Calculated properties

- NbRuCu (I4mm): MACE-MPA-0 (machine-learned potential) volume 14.9 Å^3/atom
- monoclinic Ba2Ni3O8 (C2/m, No. 12): PET-OMat-S+D3(BJ) (machine-learned potential) volume 13.5 Å^3/atom
- tetragonal CaAl2S4 (calcium thioaluminate) (I422, No. 97), [100] axis strained uniaxially by -1.6%: DFT (PBEsol) volume 21.0 Å^3/atom
- monoclinic CoPd2NiSi4 (Pm, No. 6), under biaxial strain of -3% in the (001) plane: r2SCAN meta-GGA volume 12.8 Å^3/atom
- orthorhombic Cu3InSb2 (Cmcm, No. 63): r2SCAN meta-GGA volume 18.9 Å^3/atom
- Ga7AlTe2Se6 (P3m1), -1% uniaxial strain along [1-100]: rev-vdW-DF2 volume 26.2 Å^3/atom
- monoclinic C7H3F2N (P2_1/m, No. 11), at 6 GPa: HSE06+D3 volume 9.1 Å^3/atom [experimental value: C7H3F2N (P21/m) at ambient pressure: volume 11.80 Å³/atom (172 K, diffraction)]
- ZrNiAgSi2 (I-4m2): AM05 volume 15.0 Å^3/atom
- rhombohedral Sr4Te3 (R-3m, No. 166): HSE06 hybrid DFT volume 41.2 Å^3/atom
- monoclinic K4NiO4 (C2/m, No. 12), opposite spins on successive (001) layers: r2SCAN meta-GGA volume 17.5 Å^3/atom
- rhombohedral Co3Ni2 (R-3m, No. 166): HSE06 hybrid DFT volume 11.3 Å^3/atom
- rhombohedral Nb3W3Ga2 (R32, No. 155): DFT (PBEsol) volume 15.9 Å^3/atom
- triclinic C22H25Br2NO2S2Pb (P-1, No. 2): rVV10 volume 11.5 Å^3/atom
- orthorhombic Ge3Si5 (Pmm2, No. 25): DFT (PBEsol) volume 21.1 Å^3/atom
- rhombohedral LiIrSi2O6 (R3, No. 146): HSE06 hybrid DFT volume 8.5 Å^3/atom
- tetragonal TiNbAs (P4/nmm, No. 129): r2SCAN+SOC volume 16.5 Å^3/atom
- orthorhombic CoRh2Se2O2 (Imma, No. 74): r2SCAN meta-GGA volume 13.8 Å^3/atom
- NbSi4C5 (R3m): r2SCAN meta-GGA volume 11.1 Å^3/atom
- K2Ge2F4ICl (Pm): r2SCAN meta-GGA volume 25.6 Å^3/atom
- orthorhombic MoW3Te8 (Imm2, No. 44), under biaxial strain of -2% in the (010) plane: rev-vdW-DF2 volume 24.7 Å^3/atom
- tetragonal TiZnGa2 (P4/mmm, No. 123): HSE06 hybrid DFT volume 15.0 Å^3/atom
- tetragonal BePb3S4 (I-42m, No. 121): DFT (PBEsol) volume 28.0 Å^3/atom
- Hf2CrIr2CuGa2 (P-4m2): MACE-MPA-0 (machine-learned potential) volume 15.6 Å^3/atom
- NbTiW4CN5 (Pm): HSE06 hybrid DFT volume 10.0 Å^3/atom